PBE+D3 gives orthorhombic perovskite LaGaO3 a bulk modulus K of 163 GPa. As measured, it has a bulk modulus of 165 GPa (second-order Birch-Murnaghan fit to published V-P data). RPBE gives K2Mn(SO4)2·2H2O (P-1) (remark: it relaxed far from the starting structure) a lattice constant a of 6.994 Å, a unit-cell edge length b of 7.649 Å, a cell length c of 11.421 Å, an interaxial angle alpha of 78.43 degrees, a β of 68.00 degrees and an angle between the a and b axes of 78.93 degrees. r2SCAN0 gives wurtzite CdS (P63mc) an optical dielectric constant of 4.86. As measured, it has an electronic permittivity of 5.3 (hexagonal, 298 K). PBE+D3 gives rock-salt EuO an E_form of -2.9 eV atom⁻¹. In experiments on it, the formation enthalpy is -141.3 kcal/mol (oxygen bomb calorimetry). revPBE+D3 gives Ru3Sn7 (Im-3m) an E_form of -0.2 eV atom⁻¹. DFT-PBE predicts that K3B6O10Cl (R3m) has a lattice constant a of 10.159 Å and a cell length c of 9.083 Å. Experimentally, it has a = 10.062, c = 8.836 Å (X-ray diffraction). HSE06+D3 gives inverse spinel CoGa2O4 (Imma) a static dielectric constant of 10. In the lab, CoGa2O4 (spinel, Fd-3m) shows a static permittivity of 9.2. DFT (LDA) gives Th3Si2 (P4/mbm) a lattice constant a of 7.701 Å and a cell length c of 4.095 Å. In experiments on it, a = 7.841, c = 4.166 Å (tetragonal). r2SCAN+D4 predicts that LiGaSe2 (Pna21) has a calculated band gap Eg of 2.8 eV. Experiment gives it a band gap of 3.57 eV. revTPSS predicts that 1T-ZrS2 (P-3m1) (remark: it relaxed far from the starting structure) has an E_form of -1.6 eV atom⁻¹. As measured, ZrS2 (P-3m1) has a formation enthalpy of -135.3 kcal/mol (298 K). r2SCAN with independent particles and HSE06's gap, where absorption reaches 1 per μm predicts that sulvanite Cu3NbS4 (at the r2SCAN geometry) (remark: by direct transitions alone, 0.53 eV above the indirect gap) has a calculated optical gap of 3.16 eV. DFT-r2SCAN gives La3CuGeSe7 (P63) a calculated band gap Eg of 1.5 eV. Measurements on it find a band gap of 2.0 eV (hexagonal, approximate value). DFT-PBE gives honeycomb Na2IrO3 a V/N of 12 Å3/atom. HSE06+D3 predicts that defect chalcopyrite HgIn2Te4 (I-4) has a calculated band gap Eg of 1.4 eV. Experiment gives it a band gap of 0.86 eV (defect chalcopyrite, 298 K, structure assignment uncertain). PBE0 predicts that YbP (Fm-3m) has an E_form of -1.2 eV atom⁻¹. optB86b-vdW gives wurtzite ZnS (P63mc) a calculated band gap Eg of 2.1 eV. When it is measured, the band gap is 3.91 eV (2H, 2 K, gap at Gamma). PBE+D3 gives Magnéli phase W18O49 a lattice constant a of 14.118 Å, a unit-cell edge length b of 3.802 Å, a cell length c of 17.798 Å and a β of 110.61 degrees. As measured, it has a = 18.329, b = 3.784, c = 14.037 Å (polycrystal, powder X-ray diffraction, on the paper's own axes). HSEsol predicts that zincite (ZnO) has a static dielectric constant of 8. In experiments on ZnO (P63mc), the static permittivity is 8.84. PBE0 predicts that Gd2O3 (Ia-3) has a calculated band gap Eg of 5.9 eV. Experimentally, Gd2O3 (Ia-3) has a band gap of 5.2 eV. vdW-DF-cx predicts that orthorhombic Ag8GeS6 (remark: it relaxed far from the starting structure) has a V/N of 19 Å3/atom. As measured, Ag8GeS6 (Pna21) has a volume of 19.99 Å³/atom (diffraction). BLYP gives anti-NiAs-type CrH a bulk modulus K of 225 GPa. In experiments on it, the bulk modulus is 248 GPa (298 K, DAC XRD compression). BEEF-vdW predicts that B1 PbS has a bulk modulus K of 50 GPa. Measurements on it find a bulk modulus of 52.9 GPa. DFT-HSE06 gives B1 SrO an elastic tensor component C33 of 176 GPa, an elastic tensor component C44 of 57.5 GPa and an elastic tensor component C66 of 57.5 GPa. When it is measured, the C44 is 55.87 GPa (rock salt, 298 K). DFT-PBEsol predicts that B2 ScCu (Pm-3m) has an E_form of -0.3 eV atom⁻¹.